First-principles data

Cs₆Au₂I₃Br in C2; DFT-PBEsol; volume 51 Å³/atom
Ga₃AsSb₂ in P3m1; HISS+SOC; volume 26 Å³/atom
Li₂PbGeTe₃Se in Cm; DFT-PBEsol; volume 28 Å³/atom
Ti₄Bi₂Sb₅As in Amm2; HSEsol; volume 21 Å³/atom
CsPb₂F₅ in I4/mmm; DFT-r2SCAN; volume 19 Å³/atom
Ir₂Ni in P3̄m1; MACE-MPA-0 (machine-learned potential); volume 13 Å³/atom
LiC₂HO₂ in P1̄, +3% uniaxial strain along [100]; PET-MAD-S 1.6 (machine-learned potential); volume 10 Å³/atom [measured: unstrained LiC2HO2 (P-1): volume = 9.79 Å³/atom (120 K, diffraction)]
W₃Ga in Pm3̄n; DFT-PBEsol; volume 15 Å³/atom